Computed values

formula, symmetry, case, theory, remark, result, measured
trigonal VTiSiC3, P3m1, at 1.5 GPa, DFT (r2SCAN), -, lattice parameter along the a axis 3.154 angstrom; cell length c 8.007 angstrom; mass density 3.922 g cm⁻³; average nearest-neighbor distance 1.920 angstrom; shortest Ti–neighbor distance in the first coordination shell 1.999 angstrom; longest Ti–neighbour distance in the first coordination sphere 2.105 angstrom, -
orthorhombic In2O2ClBr, Pmm2, -, r²SCAN+D3(BJ), -, lattice parameter along the a axis 3.585 angstrom; cell length b 4.069 angstrom; cell length c 8.408 angstrom; mass density 5.104 g cm⁻³; average nearest-neighbor distance 2.288 angstrom; mean In–neighbor distance (4 nearest neighbors) 2.187 angstrom, -
Sn8Si7C, R3m, -, DFT (r2SCAN), -, lattice parameter along the a axis 4.168 angstrom; cell length c 82.36 angstrom; mass density 4.656 g cm⁻³; average nearest-neighbor distance 2.481 angstrom, -
tetragonal TiRhCu2, P4/mmm, -, DFT (r2SCAN), -, lattice parameter along the a axis 3.614 angstrom; cell length c 3.997 angstrom; mass density 8.839 g cm⁻³; average nearest-neighbor distance 2.555 angstrom, -
orthorhombic ScCdSn, Cmcm, -, DFT-PBEsol, -, lattice parameter along the a axis 4.819 angstrom; cell length b 8.388 angstrom; cell length c 6.447 angstrom; mass density 7.036 g cm⁻³; average nearest-neighbor distance 2.931 angstrom; mean Cd–neighbor distance (3 nearest neighbors) 2.789 angstrom, -
tetragonal Sc2HfCo3, P4/mmm, -, DFT (r2SCAN), -, lattice parameter along the a axis 3.148 angstrom; cell length c 9.460 angstrom; mass density 7.886 g cm⁻³; average nearest-neighbor distance 2.705 angstrom; mean Hf–neighbor distance (8 nearest neighbors) 2.692 angstrom, -
B2 RuGa, Pm-3m, -, DFT (r2SCAN), -, lattice parameter along the a axis 3.001 angstrom; mass density 10.50 g cm⁻³; average nearest-neighbor distance 2.599 angstrom; mean Ru–neighbor distance (8 nearest neighbors) 2.599 angstrom, a = 3.01 Å (diffraction)
tetragonal LiZn2GaS4, I-42m, -, DFT (r2SCAN), -, lattice parameter along the a axis 5.455 angstrom; cell length c 10.58 angstrom; mass density 3.541 g cm⁻³; average nearest-neighbor distance 2.311 angstrom; shortest S–neighbor distance in the first coordination shell 2.282 angstrom; longest S–neighbour distance in the first coordination sphere 2.395 angstrom, -
orthorhombic SnGe, Imm2, -, DFT (r2SCAN), -, lattice parameter along the a axis 4.329 angstrom; cell length b 14.21 angstrom; cell length c 7.492 angstrom; mass density 5.515 g cm⁻³; average nearest-neighbor distance 2.571 angstrom; shortest Ge–neighbor distance in the first coordination shell 2.489 angstrom, -
Sn2GeSi2, R-3m, -, DFT (r2SCAN), -, lattice parameter along the a axis 4.182 angstrom; cell length c 51.93 angstrom; mass density 4.640 g cm⁻³; average nearest-neighbor distance 2.499 angstrom; shortest Sn–neighbor distance in the first coordination shell 2.592 angstrom; longest Sn–neighbour distance in the first coordination sphere 2.829 angstrom, -
rhombohedral Ga3B4As7, R3m, -, DFT (r2SCAN), -, lattice parameter along the a axis 3.647 angstrom; cell length c 63.52 angstrom; mass density 5.290 g cm⁻³; average nearest-neighbor distance 2.164 angstrom, -
cubic TaIrGe, F-43m, -, DFT (r2SCAN), -, lattice parameter along the a axis 5.987 angstrom; mass density 13.79 g cm⁻³; average nearest-neighbor distance 2.593 angstrom; shortest Ta–neighbor distance in the first coordination shell 2.593 angstrom; longest Ta–neighbour distance in the first coordination sphere 2.593 angstrom, a = 5.965 Å (powder X-ray diffraction)
orthorhombic Sc2Se2Te, Immm, -, DFT-PBEsol, -, lattice parameter along the a axis 3.910 angstrom; cell length b 5.320 angstrom; cell length c 12.40 angstrom; mass density 4.833 g cm⁻³; average nearest-neighbor distance 2.707 angstrom; mean Sc–neighbor distance (6 nearest neighbors) 2.737 angstrom, -
AlSBr, C2/m, -, HSE06+D3, -, lattice parameter along the a axis 14.27 angstrom; cell length b 3.691 angstrom; cell length c 6.800 angstrom; mass density 2.774 g cm⁻³; average nearest-neighbor distance 2.259 angstrom; conventional unit-cell parameter β 111.8 degrees, -
ReAlSi, I4mm, -, DFT-PBEsol, -, lattice parameter along the a axis 3.167 angstrom; cell length c 8.022 angstrom; mass density 9.959 g cm⁻³; average nearest-neighbor distance 2.571 angstrom, -
tetragonal In5GaS8, I-4, -, DFT (r2SCAN), -, lattice parameter along the a axis 9.113 angstrom; cell length c 7.885 angstrom; mass density 4.566 g cm⁻³; average nearest-neighbor distance 2.466 angstrom; shortest Ga–neighbor distance in the first coordination shell 2.323 angstrom; longest Ga–neighbour distance in the first coordination sphere 2.323 angstrom, -
9R-zinc sulfide, -, -, hybrid DFT (HSE06), -, lattice parameter along the a axis 3.835 angstrom; cell length c 28.23 angstrom; mass density 4.050 g cm⁻³; average nearest-neighbor distance 2.349 angstrom; mean S–neighbor distance (4 nearest neighbors) 2.350 angstrom, "a = 3.82, c = 28.08 Å (9R), density 4.13 g/cm³ (matraite (3R), calculated from cell for pure ZnS, X-ray)"
tetragonal Zr2RuIn, P4/mmm, -, DFT (r2SCAN), -, lattice parameter along the a axis 3.170 angstrom; cell length c 7.939 angstrom; mass density 8.294 g cm⁻³; average nearest-neighbor distance 2.890 angstrom; shortest Ru–neighbor distance in the first coordination shell 2.797 angstrom; longest Ru–neighbour distance in the first coordination sphere 2.797 angstrom, -
monoclinic CsH2N, Cm, +2% biaxial strain in the (100) plane, DFT (r2SCAN), -, lattice parameter along the a axis 7.246 angstrom; cell length b 5.109 angstrom; cell length c 4.327 angstrom; mass density 3.234 g cm⁻³; average nearest-neighbor distance 1.512 angstrom; shortest Cs–neighbor distance in the first coordination shell 2.975 angstrom, unstrained CsH2N (P4/nmm): density 3.7 g/cm³
monoclinic In2Ge2ScGaTe6, C2, -, DFT (r2SCAN), -, lattice parameter along the a axis 7.460 angstrom; cell length b 13.15 angstrom; cell length c 7.419 angstrom; mass density 6.035 g cm⁻³; average nearest-neighbor distance 2.950 angstrom; conventional unit-cell parameter β 108.4 degrees, -
Sr2Mg2PdPtSi4, C222, +1.5% biaxial strain in the (100) plane, DFT (r2SCAN), -, lattice parameter along the a axis 5.959 angstrom; cell length b 10.97 angstrom; cell length c 6.104 angstrom; mass density 5.306 g cm⁻³; average nearest-neighbor distance 2.658 angstrom; shortest Mg–neighbor distance in the first coordination shell 2.616 angstrom, -
trigonal MgZn2O3, P3m1, -, DFT (r2SCAN), -, lattice parameter along the a axis 3.227 angstrom; cell length c 7.875 angstrom; mass density 4.747 g cm⁻³; average nearest-neighbor distance 1.969 angstrom; shortest Zn–neighbor distance in the first coordination shell 1.972 angstrom; longest Zn–neighbour distance in the first coordination sphere 1.983 angstrom, -
cubic Sr3GeO5, P-43m, -, hybrid DFT (HSE06), -, lattice parameter along the a axis 5.309 angstrom; mass density 4.611 g cm⁻³; average nearest-neighbor distance 2.112 angstrom; shortest O–neighbor distance in the first coordination shell 1.750 angstrom; longest O–neighbour distance in the first coordination sphere 2.848 angstrom, -
cubic FeCoAl2, Fm-3m, at 15 GPa, DFT (r2SCAN), -, lattice parameter along the a axis 5.538 angstrom; mass density 6.597 g cm⁻³; average nearest-neighbor distance 2.398 angstrom; shortest Fe–neighbor distance in the first coordination shell 2.398 angstrom; longest Fe–neighbour distance in the first coordination sphere 2.398 angstrom; volume strain εV -6.376 %, -
Ag3H2F, Immm, at 1.5 GPa, DFT (r2SCAN), -, lattice parameter along the a axis 2.943 angstrom; cell length b 5.098 angstrom; cell length c 9.477 angstrom; mass density 8.048 g cm⁻³; average nearest-neighbor distance 2.053 angstrom; avg. NN distance at the Ag site (6 neighbors) 2.306 angstrom, -
tetragonal BaZrN2, P4/nmm, at 8 GPa, DFT (r2SCAN), -, lattice parameter along the a axis 4.101 angstrom; cell length c 8.138 angstrom; mass density 6.227 g cm⁻³; average nearest-neighbor distance 2.184 angstrom; shortest N–neighbor distance in the first coordination shell 1.969 angstrom; longest N–neighbour distance in the first coordination sphere 2.175 angstrom, "BaZrN2 (P4/nmm) at ambient pressure: a = 4.161, c = 8.392 Å (powder, diffraction)"
hexagonal Rn, P63/mmc, at 3 GPa, HSE06+D3, -, lattice parameter along the a axis 4.113 angstrom; cell length c 6.718 angstrom; mass density 7.492 g cm⁻³; average nearest-neighbor distance 4.113 angstrom; avg. NN distance at the Rn site (12 neighbors) 4.113 angstrom, -
cubic Fr2MoCuI6, Fm-3m, at 1.5 GPa, hybrid DFT (HSE06), not the ground state, lattice parameter along the a axis 11.35 angstrom; mass density 6.213 g cm⁻³; average nearest-neighbor distance 3.053 angstrom; shortest Cu–neighbor distance in the first coordination shell 2.869 angstrom; longest Cu–neighbour distance in the first coordination sphere 2.869 angstrom; volume strain εV -5.848 %, -
ZrTa2NbB4, Pmm2, -, DFT (r2SCAN), -, lattice parameter along the a axis 3.173 angstrom; cell length b 3.328 angstrom; cell length c 8.943 angstrom; mass density 10.36 g cm⁻³; average nearest-neighbor distance 2.151 angstrom, -
"cubic iron(II,III) oxide", Fd-3m, at 5 GPa, DFT-PBEsol, -, lattice parameter along the a axis 7.992 angstrom; mass density 6.025 g cm⁻³; average nearest-neighbor distance 1.894 angstrom, "Fe3O4 (inverse spinel, Fd-3m) at ambient pressure: a = 8.394 Å, density 5.2 g/cm³"
rhombohedral Mg2Hg5Te7, R3m, -, DFT (r2SCAN), -, lattice parameter along the a axis 4.633 angstrom; cell length c 79.12 angstrom; mass density 6.587 g cm⁻³; average nearest-neighbor distance 2.829 angstrom, -
monoclinic Ag2HgGeS3Te, Cm, -1.5% biaxial strain in the (001) plane, DFT (r2SCAN), -, lattice parameter along the a axis 8.217 angstrom; cell length b 7.922 angstrom; cell length c 7.254 angstrom; mass density 5.989 g cm⁻³; average nearest-neighbor distance 2.400 angstrom; shortest Hg–neighbor distance in the first coordination shell 2.607 angstrom, -